At the DFT (PBE) level, Fe<sub>6</sub>SiAs<sub>2</sub> (space group P-62m, hexagonal) shows a volume of 12.3 Å³/atom.

According to vdW-DF-cx, Sr<sub>2</sub>ZrN<sub>2</sub> (strontium zirconium nitride) (space group P-3m1, trigonal) has a volume of 19.2 Å³/atom.

According to r2SCAN+rVV10, CsPaS<sub>3</sub> (cesium protactinium sulfide) (space group R-3m, rhombohedral) has a volume of 32.2 Å³/atom.

According to DFT (PBE), LuIrGe (space group Pnma) has a volume of 18.1 Å³/atom. In experiments on LuIrGe (Pnma), the volume is 17.65 Å³/atom (diffraction).